{"compound": "cubic TlP", "space_group": "Pm-3m, No. 221", "method": "r²SCAN", "V/N [Å³ per atom]": 22}
{"compound": "trigonal AlInScN3", "space_group": "P3m1, No. 156", "system": "(0001)-plane biaxial strain: +2%", "method": "GGA-PBEsol", "E_strain [meV atom⁻¹]": 12.30, "mean in-plane stress σ_∥ (positive = tensile) [GPa]": 9.113}
{"compound": "tetragonal CoMnLi2P2", "space_group": "P-4m2, No. 115", "method": "GGA-PBE", "unit cell dimension a [Å]": 3.705, "cell length c [Å]": 5.881, "volumetric mass density [g/cm³]": 3.902, "average nearest-neighbor distance [Å]": 2.353}
{"compound": "tetragonal ZrSrO3", "observed": "ZrSrO3 (orthorhombic perovskite, Pnma): formation enthalpy = -1768 kJ/mol (powder, 298.15 K, emf third-law analysis combined with binary oxide data)", "method": "DFT-LDA", "heat of formation [eV atom⁻¹]": -3.9}
{"compound": "PtZrSe3Te", "system": "nanosheet", "method": "GGA-PBEsol", "remark": "doubtful", "E_vac − E_F [eV]": 4.6}
{"compound": "trigonal GaBaLiF6", "space_group": "P-31c, No. 163", "method": "PET-MAD-S 1.6 (machine-learned potential)", "V/N [Å³ per atom]": 15}
{"compound": "CaF2-type Ga2Pt", "method": "r²SCAN", "remark": "without LO-TO splitting", "ω_max(Γ) [1/cm]": 169}
{"compound": "TaVO5", "space_group": "Pm", "system": "at 10 GPa", "method": "r²SCAN", "hole conductivity effective mass (directional harmonic mean) [m0]": 1.748}
{"compound": "ReMoO6", "space_group": "P4/mmm", "system": "-2% biaxial strain in the (001) plane", "method": "DFT-LDA", "V/N [Å³ per atom]": 13}
{"compound": "orthorhombic AlGaLi2O4", "space_group": "C2221, No. 20", "system": "(001)-plane biaxial strain: -1%", "method": "GGA-PBE", "effective mass of electrons [m0]": 0.45}
{"compound": "hexagonal WS2", "space_group": "P63/mmc, No. 194", "system": "+4.5% uniaxial strain parallel to [1-100]", "method": "PET-OMat-S+D3(BJ) (machine-learned potential)", "E_strain [meV atom⁻¹]": 22.79, "uniaxial stress (+ tensile, − compressive) [GPa]": 9.030}
{"compound": "orthorhombic MoW", "space_group": "Amm2, No. 38", "system": "+1.5% uniaxial strain parallel to [010]", "method": "EAM (force field)", "E_strain [meV atom⁻¹]": 4.147, "uniaxial stress (+ tensile, − compressive) [GPa]": 5.544}
{"compound": "rhombohedral ZrV4N5", "space_group": "R-3m, No. 166", "method": "GGA-PBEsol", "N(E) within ~0.2 eV of E_F [states/eV per atom]": 0.698}
{"compound": "hexagonal GeC", "space_group": "P63/mmc, No. 194", "method": "GFN1-xTB (tight binding)", "remark": "doubtful: it relaxed to a cell whose proportions differ from the given one's by over 8%", "V/N [Å³ per atom]": 19}
{"compound": "monoclinic Ti2NiCuF11", "space_group": "C2/m, No. 12", "method": "PBE+U", "V/N [Å³ per atom]": 13}
{"compound": "CsCl-type AuCs", "method": "B3LYP", "computed direct band gap [eV]": 2.450}
{"compound": "tetragonal GeSi7", "space_group": "P-4m2, No. 115", "system": "(001)-plane biaxial strain: -3%", "method": "GW (G₀W₀@PBE)", "computed direct band gap [eV]": 1.264}
{"compound": "rhombohedral SrAu4P2", "space_group": "R-3m, No. 166", "method": "MACE-MPA-0 (machine-learned potential)", "bulk modulus [GPa]": 68}
{"compound": "ZrTa2C3", "space_group": "P-3m1", "method": "GGA-PBEsol", "lowest optical phonon frequency at Γ (imaginary shown as negative) [1/cm]": 104.3}
{"compound": "InGa5Al2N8", "space_group": "I-4m2", "method": "PBE0@PBE", "computed bandgap energy [eV]": 3.6}
{"compound": "tetragonal Al2GaSb3", "space_group": "I-4m2, No. 119", "system": "-1% uniaxial strain parallel to [001]", "method": "r²SCAN", "effective mass of electrons [m0]": 0.13}
{"compound": "InGaAl2N4", "space_group": "P3m1", "system": "+0.5% uniaxial strain along [1-100]", "method": "HSE06@PBE", "computed direct band gap [eV]": 2.400}
{"compound": "ScTaO4", "space_group": "Cmmm", "method": "GGA-PBEsol", "remark": "doubtful", "effective mass of electrons [m0]": 0.90}
{"compound": "monoclinic Ta3SbO10", "space_group": "Pm, No. 6", "method": "MACE-MPA-0 (machine-learned potential)", "bulk modulus [GPa]": 33}
{"compound": "orthorhombic In2ScYN4", "space_group": "Pmm2, No. 25", "system": "+1.6% strain along [100], no Poisson relaxation", "method": "GGA-PBE", "hole conductivity effective mass (directional harmonic mean) [m0]": 0.722, "E_strain [meV atom⁻¹]": 3.167, "uniaxial stress (+ tensile, − compressive) [GPa]": 5.077}
{"compound": "orthorhombic NbRuO4", "space_group": "Cmmm, No. 65", "method": "SevenNet-0 (machine-learned potential)", "G_VRH [GPa]": 59.43, "Hill Young's modulus E_H [GPa]": 163.5}
{"compound": "2H-SiC", "space_group": "P63mc, No. 186", "system": "-1% uniaxial strain parallel to [0001]", "observed": "unstrained SiC (6H, P63mc): hole mass = 1 m_e", "method": "GGA-PBEsol", "hole conductivity effective mass (directional harmonic mean) [m0]": 0.619, "E_strain [meV atom⁻¹]": 1.770, "uniaxial stress (+ tensile, − compressive) [GPa]": -5.421}
{"compound": "SnHfSeS3", "system": "nanosheet", "method": "revPBE", "hole conductivity effective mass (directional harmonic mean) [m0]": 0.436}
{"compound": "LaFeS3", "space_group": "Pm-3m", "method": "DFT-LDA", "net magnetic moment μ [μB per atom]": 0.5}
{"compound": "chalcopyrite CdSiAs2", "observed": "band gap = 1.55 eV (chalcopyrite, at Γ)", "method": "GGA-PBEsol", "computed bandgap energy [eV]": 0.6}
{"compound": "rhombohedral Ga5As4Sb", "space_group": "R3m, No. 160", "system": "+2.4% strain along [0001], no Poisson relaxation", "method": "GFN1-xTB (tight binding)", "E_strain [meV atom⁻¹]": 4.598, "uniaxial stress (+ tensile, − compressive) [GPa]": 2.401}
{"compound": "hexagonal WPBr", "space_group": "P-6m2, No. 187", "method": "optB88-vdW", "computed bandgap energy [eV]": 0.0}